TaYBa2O6 (Fm-3m) by HSE06, corrected for spin-orbit coupling -> calculated minimum direct band gap 4.93 eV; vs experimental value: band gap 4.6 eV (powder, diffuse reflectance)
V2CAs MAX phase by DFT (PBEsol) -> E_form -0.63 eV/atom
InSb2S4Cl (C2/m) by DFT (PBEsol) -> calculated minimum direct band gap 1.52 eV; vs experimental value: band gap 1.8 eV (UV-vis diffuse reflectance)
Cu3SbSe3 (Pnma) by optB86b-vdW -> calculated minimum direct band gap 0.60 eV
Cd4P2I3 (Pbca) by DFT (r2SCAN) -> cell parameter a 12.701 Å, unit-cell edge length b 13.028 Å, c-axis lattice parameter 12.802 Å; vs experimental value: a = 12.654, b = 12.89, c = 12.725 Å (diffraction, on the paper's own axes)
NbF5 (C2/m) by HSE06+D3 -> calculated minimum direct band gap 7.18 eV
BiVO8Se2 (P21/c) by r2SCAN0 -> calculated Eg 4.63 eV
CuLaOSe (P4/nmm) by hybrid DFT (HSE06) -> E_form -2.20 eV/atom
cubanite (Fe2CuS3) (Pnma) by r2SCAN+D3 (remark: D3 may have made this false) -> cell parameter a 6.177 Å, unit-cell edge length b 10.947 Å, c-axis lattice parameter 6.383 Å; vs experimental value: a = 6.23, b = 11.12, c = 6.46 Å (diffraction, on the paper's own axes)
NiBaF4 (Cmc21) by DFT (r2SCAN) -> m_spin(Ni) 1.68 μB; vs experimental value: ordered moment 2 μB (for Ni, roughly, at 4.2 K, by neutron diffraction, on a powder)
defect chalcopyrite In2ZnTe4 by MS2 -> calculated Eg 1.12 eV; vs experimental value: band gap 1.4 eV (roughly, a direct gap, at an unstated temperature, by optical absorption)
Th3P4-type Nd3Te4 by BEEF-vdW -> atomic volume 31.6 Å3/atom; vs experimental value: volume 29.95 Å³/atom (diffraction)
rutile SnO2 (P42/mnm) by B3LYP -> E_form -1.66 eV/atom; vs experimental value: formation enthalpy -138.8 kcal/mol (rutile)
pyrite-type RuS2 (Pa-3) by optB86b-vdW -> atomic volume 14.9 Å3/atom; vs experimental value: volume 14.72 Å³/atom (diffraction)
defect chalcopyrite Ga2ZnS4 (I-4) by LAK -> atomic volume 21.7 Å3/atom
SbSeI (Pnma) by r2SCAN+D3 (remark: the highest polar mode's) -> long-wavelength transverse optical (TO) phonon frequency 220 cm⁻¹
A15 SnV3 (Pm-3n) by PET-OMat (a learned potential that was trained on PBE), at its own relaxed structure and not DFT's -> atomic volume 15.3 Å3/atom; vs experimental value: volume 15.35 Å³/atom (diffraction)
L12 Rh3Zr by PBE0 -> elastic stiffness c33 377 GPa, elastic stiffness c44 166 GPa, elastic stiffness c66 166 GPa
CdYCsSe3 (Cmcm) by DFT (r2SCAN) -> unit-cell edge length b 16.117 Å, c-axis lattice parameter 11.168 Å; vs experimental value: a = 4.239, b = 15.819, c = 11.064 Å (153 K, diffraction, on the paper's own axes)
Ce6Si4S17 (P-1) by DFT (PBEsol) -> E_form -1.42 eV/atom
alpha-MoSi2 by AM05 -> cell parameter a 3.182 Å, c-axis lattice parameter 7.811 Å; vs experimental value: a = 3.2, c = 7.88 Å (tetragonal)
CuSe3Br (Pmna) by PBE0 -> G_iso 9.87 GPa, isotropic modulus of elasticity E 25.0 GPa, effective isotropic Poisson ratio 0.267, elastic stiffness c11 65.2 GPa, elastic stiffness c12 10.1 GPa, elastic stiffness c13 16.2 GPa
C15 V2Ta by OFR2 -> cell parameter a 7.070 Å; vs experimental value: a = 7.16 Å (MgCu2 type, neutron diffraction)
cubic Mg2Si, based on the r2SCAN crystal structure by DD-RSH-CAM -> calculated minimum direct band gap 2.41 eV; vs experimental value: smallest direct gap 2.17 eV (roughly, at 77 K, by reflectivity)
α-Sn2Pd by r2SCAN+D4 -> cell parameter a 6.508 Å, c-axis lattice parameter 24.471 Å; vs experimental value: a = 6.49, c = 24.39 Å (low-temperature, tI48)
C49 ZrSi2 by B3LYP -> cell parameter a 3.724 Å, unit-cell edge length b 15.143 Å, c-axis lattice parameter 3.680 Å; vs experimental value: a = 3.697, b = 14.74, c = 3.666 Å (powder, Debye-Scherrer X-ray diffraction, on the paper's own axes)
TiBe12 (I4/mmm) by r2SCAN0 -> atomic volume 8.5 Å3/atom
Sn2Mn (I4/mcm) by RPBE -> m_spin(Mn) 2.95 μB; vs experimental value: ordered moment 2.33 μB (for Mn, neutron diffraction)
CeS (Fm-3m) by DFT (PBEsol) -> E_form -2.09 eV/atom; vs experimental value: formation enthalpy -459.4 kJ/mol (298 K)
Rh2FeSn (I4/mmm) by r2SCAN+rVV10 -> cell parameter a 4.118 Å, c-axis lattice parameter 6.974 Å; vs experimental value: a = 4.15, c = 6.912 Å (tetragonally distorted Heusler, 293 K)
CeSi (Pnma) by PET-OMat (a learned potential that was trained on PBE), at its own relaxed structure and not DFT's -> atomic volume 23.3 Å3/atom; vs experimental value: volume 24.42 Å³/atom (diffraction)
Nb5Ge3 (I4/mcm) by PBE0 -> total magnetic moment per atom 0.00 μ_B/atom